We ran PW91 on rock-salt TiC in Fm-3m (remark: without LO-TO splitting) and found that its ω_max(Γ) is 509 cm^-1.
We ran optB86b-vdW on NaCl-type tin antimonide (+2% strain applied along the [111] axis) (remark: doubtful: the k-mesh, or the interpolation on it, may be too coarse) and found that its average DOS within approximately ±0.2 eV of the Fermi level is 0.482 states/eV per atom and its mean carrier speed at the Fermi energy is 13.01 10⁵ m/s.
We ran GGA-PBE on AgPd in P3m1 (+2.4% biaxial strain in the (11-20) plane) and found that its computed band gap is 0.00 eV.
When hexagonal SiO2 (silica) in P6_222, no. 180 (+2% strain applied along the [11-20] axis) is calculated with non-SCC DFTB (tight binding), the volume is 13.1 A^3/atom. Experimentally, unstrained SiO2 (P6222) has a volume of 13.23 Å³/atom (diffraction).
We ran GGA-PBEsol on rutile-type ZrO2 in P42/mnm and found that its static k value is 35.5. In experiments on ZrO2 (phase not stated), the static permittivity is 25 (approximate value).
When stannite-type CuZn2GaS4 (+0.75% strain applied along the [001] axis) is calculated with GGA-PBEsol, the volume is 18.8 A^3/atom. In the lab, unstrained CuZn2GaS4 (I-42m) shows a volume of 19.03 Å³/atom (299 K, diffraction).
When orthorhombic Fe2MnNi5 in Pmmm, no. 47 is calculated with SevenNet-0 (machine-learned potential), the volume is 11.2 A^3/atom.
When monoclinic Sr3YVO6 in C2/c, no. 15 is calculated with r²SCAN, the highest spin magnetic moment among all atomic sites is 1.760 Bohr magnetons.
When rhombohedral Al2InGaO6 in R3, no. 146 is calculated with SCAN, the hole conductivity effective mass (directional harmonic mean) is 1.716 m_0.
When orthorhombic ZrAg5Sn2 in Pmm2, no. 25 (ε_biax = -2% in the (100) plane) is calculated with PET-OMAD-S (machine-learned potential) (remark: doubtful: it relaxed to a cell whose proportions differ from the given one's by over 8%), the total energy per atom referenced to zero strain is 6.568 meV/atom and the mean in-plane stress σ_∥ (positive = tensile) is -2.946 GPa.
When hexagonal tantalum diboride (ε_biax = +1.5% in the (0001) plane) is calculated with PET-OMat-S (machine-learned potential), the total energy per atom referenced to zero strain is 6.982 meV/atom and the mean in-plane stress σ_∥ (positive = tensile) is 7.819 GPa.
When trigonal Zn2SSe in P3m1, no. 156 (ε_biax = +1.6% in the (0001) plane) is calculated with r²SCAN, the lattice parameter a is 3.964 Å, the lattice constant c is 12.70 Å, the ρ_calc is 4.645 g/cc, the mean nearest-neighbour distance is 2.386 Å, the distance from selenium to the closest atom in its first coordination shell is 2.439 Å and the longest Se bond length in the first coordination shell is 2.463 Å.
We ran GGA-PBEsol on CrSbO4 in Cmcm (remark: not the ground state) and found that its computed band gap is 0.00 eV.
We ran r²SCAN on tetragonal Sr2WTeO8 in I-4, no. 82 and found that its volume is 14.8 A^3/atom.
When cubic LaB6 (lanthanum hexaboride) in Pm-3m, no. 221 (ε_biax = +1.5% in the (001) plane) is calculated with PET-OMat-S (machine-learned potential), the total energy per atom referenced to zero strain is 6.632 meV/atom and the mean in-plane stress σ_∥ (positive = tensile) is 6.890 GPa.
We ran PBE+D3(BJ) on cubic SrGa3 in Pm-3m, no. 221 and found that its enthalpy of formation is -0.23 eV per atom.